Computed values

CsNaMg2As2 (P4mm, #99) by HSE06 (remark: without LO-TO splitting) -> highest-frequency Γ mode without LO–TO splitting 303 1/cm
TiTaNb (P3m1) by PET-OMat-S (machine-learned potential) (remark: without LO-TO splitting) -> highest-frequency Γ mode without LO–TO splitting 163 1/cm
Ga5AlP2Sb4 (P3m1, #156) by PBEsol (remark: without LO-TO splitting) -> highest-frequency Γ mode without LO–TO splitting 346 1/cm
BaGeTe2 (R-3m, #166) by PET-MAD-S 1.6 (machine-learned potential) (remark: without LO-TO splitting) -> highest-frequency Γ mode without LO–TO splitting 140 1/cm
RbTcF6 (Fm-3m, #225) by AM05 (remark: without LO-TO splitting) -> highest-frequency Γ mode without LO–TO splitting 654 1/cm
KNa2P (Pmmn) by HSE06 (remark: without LO-TO splitting) -> highest-frequency Γ mode without LO–TO splitting 234 1/cm
TaMo2W3 (P4/mmm, #123) by HSE06 (remark: without LO-TO splitting) -> highest-frequency Γ mode without LO–TO splitting 285 1/cm
Mg2Sn3S5 (R-3m, #166) by r2SCAN (remark: without LO-TO splitting) -> highest-frequency Γ mode without LO–TO splitting 330 1/cm
HfAl2Mn3 (P4/mmm), +5.4% shear strain between [100] and [001] by HSE06 (remark: without LO-TO splitting) -> highest-frequency Γ mode without LO–TO splitting 301 1/cm
PdAuIn2 (P4/mmm, #123) by HSE06 (remark: without LO-TO splitting) -> highest-frequency Γ mode without LO–TO splitting 149 1/cm
ScGeSbTe4 (R3m, #160) by r2SCAN+rVV10 (remark: without LO-TO splitting) -> highest-frequency Γ mode without LO–TO splitting 245 1/cm
GaAl7P8 (P3m1) by PET-OMAD-S (machine-learned potential) (remark: without LO-TO splitting) -> highest-frequency Γ mode without LO–TO splitting 459 1/cm
Cd3Mg2SeTe4 (I-4m2), at 1 GPa by PBEsol (remark: without LO-TO splitting) -> highest-frequency Γ mode without LO–TO splitting 273 1/cm
cubic GaSb, +2.4% shear strain between [001] and [110] by N12 (remark: without LO-TO splitting) -> highest-frequency Γ mode without LO–TO splitting 221 1/cm; vs experiment: unstrained GaSb (zinc blende, F-43m): highest zone-centre phonon = 225.6 cm⁻¹ (Raman scattering)
Ge7Si3 (R3m), +2.4% biaxial strain in the (11-20) plane, other dimensions held by PBEsol (remark: without LO-TO splitting) -> highest-frequency Γ mode without LO–TO splitting 434 1/cm
Sn4SSeTe2 (R3m, #160) by r2SCAN (remark: without LO-TO splitting) -> highest-frequency Γ mode without LO–TO splitting 194 1/cm
ZnGeO3 (Amm2, #38) by r2SCAN (remark: without LO-TO splitting) -> highest-frequency Γ mode without LO–TO splitting 848 1/cm
Mg2Al2Te4Se (P-3m1, #164) by HSE06+D3 (remark: without LO-TO splitting) -> highest-frequency Γ mode without LO–TO splitting 420 1/cm
Pb2VO4 (I4/mmm, #139), on the lattice of Ba2VO4 by HSE03 (remark: without LO-TO splitting) -> highest-frequency Γ mode without LO–TO splitting 600 1/cm
FeCo4Al3 (P4/mmm, #123), on the lattice of FeCo4Ga3 by r2SCAN (remark: without LO-TO splitting) -> highest-frequency Γ mode without LO–TO splitting 405 1/cm
TiNbSiC (P-6m2, #187) by PBEsol (remark: without LO-TO splitting) -> highest-frequency Γ mode without LO–TO splitting 645 1/cm
Cu5Sn (R32) by r2SCAN (remark: without LO-TO splitting) -> highest-frequency Γ mode without LO–TO splitting 232 1/cm
Hg2Zn3S4Se (Imm2, #44) by r2SCAN (remark: without LO-TO splitting) -> highest-frequency Γ mode without LO–TO splitting 308 1/cm
CdCN2 (I-42d, #122) by r2SCAN (remark: without LO-TO splitting) -> highest-frequency Γ mode without LO–TO splitting 2076 1/cm